Simulation summary

r2SCAN+rVV10 predicts that BaTe3 in P-42_1m has a net magnetization of 0.00 μB/atom.
HSE06 predicts that Rb3PO2S2 in Pnma has a computed energy band gap of 4.66 eV.
r2SCAN predicts that LiGe in I4_1/a has a modulus of elasticity in shear of 28 GPa and an elastic modulus of 70 GPa.
PBEsol gives Cu3Ca4H12 in Im-3m a computed energy band gap of 0.00 eV.
r2SCAN+D4 gives HBO2 in C2 a ΔH_f of -1.98 eV per atom. Experimentally, HBO2 (phase not stated) has a formation enthalpy of -794.25 kJ/mol (298.15 K).
r2SCAN gives Ti3NbPb2C2 in P3m1 a net magnetization of 0.00 μB/atom.
linear response in PBEsol predicts that C49 HfSi2 in Cmcm has a dimensionless e-ph coupling constant of 0.22.
r2SCAN+rVV10, an upper bound gives CaBrCl in Pmn21 a potential well depth ΔE of the polar state of 37.3 meV atom⁻¹ and a polarisation switching energy barrier E_b of 37.3 meV atom⁻¹.
r2SCAN gives TbW4C4 in I4/m a ΔH_f of -0.19 eV per atom.
Boltzmann equation in PET-MAD (on a structure that the potential relaxed and DFT didn't) gives RaGeTeO6 in P312 (temperature: 300) a directionally averaged lattice contribution to the thermal conductivity at 300 K (MLFF + BTE) of 7.20 W m⁻¹ K⁻¹, a phonon thermal conductivity in the direction of highest conductivity at 300 K from Boltzmann transport calculations with an ML potential of 8.80 W m⁻¹ K⁻¹, a lattice thermal conductivity along the least conductive direction at 300 K (BTE, machine-learned potential) of 4.00 W m⁻¹ K⁻¹, a ratio of maximum to minimum directional lattice thermal conductivity at 300 K from the Boltzmann transport equation with a machine learning interatomic potential of 2.22, a MLIP-BTE average κ_lat at 300 K with no isotope scattering of 7.30 W m⁻¹ K⁻¹ and an average fractional linewidth Γ/ω at T = 300 K from the phonon BTE with an ML potential of 1.2 %.
PBEsol predicts that InMg2 in I4/mmm (wavelength: 633, thickness: 10) has a b* of 0.00, a chroma in the L*a*b* color space of 0.00, a solar absorptance of a flat surface of 11 %, a daylight transmittance at a film thickness of 10 nm of 20 %, a bandwidth of hyperbolic dispersion of 0.00 eV and an absolute reflectance anisotropy between polarizations at 633 nm of 6 points.
r2SCAN gives Sn2Ti6B in P-62m a ΔH_f of -0.46 eV per atom.
HSE06 predicts that Mg3LaN3 in P6_3/m has a net magnetization of 0.00 μB/atom.
r2SCAN gives WRb4O5 in C2 an ε_s of 8.0.
PBE0 predicts that TlGeBr2Cl in Cm has a computed energy band gap of 3.04 eV.
r2SCAN gives Ga3AsP2 in Imm2 an electron density-of-states effective mass of 1.12 m_0, a m*_e along the lightest axis of 0.26 m_0, a m*_e along the heaviest axis of 0.37 m_0, a vertical energy gap from the conduction band edge to the next band up of 0.61 eV, a density of states effective mass of holes m_dh of 0.734 m_0 and an effective hole mass m_h* along the direction of smallest mass of 0.235 m_0.
r2SCAN+rVV10 predicts that CsI3O2 in R-3m has a V_zz(I) of 174.15 10²¹ V/m², an I quadrupolar asymmetry parameter η_Q of 0.05 and a highest ¹²⁷I nuclear quadrupole resonance (NQR) frequency of 868.7 MHz.
r2SCAN gives BaTbMn2O5 in P4/mmm an atomic volume of 12.9 Å³ per atom.
r2SCAN+rVV10 gives Ba4Bi2O in I4/mmm a ΔH_f of -1.73 eV per atom.
r2SCAN+rVV10 predicts that Sr2GaSnN in P21/m has a ΔH_f of -0.82 eV per atom.
r2SCAN gives InYLi2O4 in I-4m2 a net magnetization of 0.00 μB/atom.
anisotropic Eliashberg theory in PBEsol predicts that Ti2TcPd in Fm-3m has a superconducting transition temperature from anisotropic Eliashberg theory of 0.5 K.
r2SCAN predicts that cinnabar-type HgO has an atomic volume of 16.8 Å³ per atom. Measurements on HgO (Imm2) find a volume of 16.13 Å³/atom (diffraction).
PBE gives BiNb2H2Te in R3m a ΔH_f of -0.18 eV per atom.
r2SCAN+rVV10 predicts that tungstenite (WS2) in P6_3/mmc has a lowest optical phonon frequency at Γ of 25 cm-1 and a highest Γ-point phonon frequency including LO–TO splitting of 442 cm-1.
r2SCAN+D4 gives ZrCuLiI6 in P3 a theoretical density of 4.83 g/cm^3 and an energy above the lowest-energy combination of other phases of 22 meV atom⁻¹.
PBEsol predicts that OsThBN in P4/nmm has a full-QHA α_V/3 at 300 K (PBEsol) of 5.9 ×10⁻⁶ K⁻¹, a magnitude ratio of negative to positive mode contributions to the CTE at 300 K (PBEsol) of 0.0 % and a PBEsol magnitude of the mean linear thermal expansivity at T = 300 K of 5.7 ×10⁻⁶ K⁻¹.
r2SCAN gives ZnPt2IrMg2 in P3m1 a ΔH_f of -0.65 eV per atom.
HSE06 gives N2H8Te in Fm-3m a computed E_g (direct) of 3.96 eV.
r2SCAN+D4 predicts that Li3YBi2S6 in P-3m1 has a ΔH_f of -1.29 eV per atom.
r2SCAN+rVV10 predicts that Sc2Ta4O2Se11 in P-3m1 (remark: the magnetic order is undecided) has a net magnetization of 0.08 μB/atom.
linear response in PBEsol predicts that BeLi2Ge in P6_3/mmc has a dimensionless e-ph coupling constant of 0.24.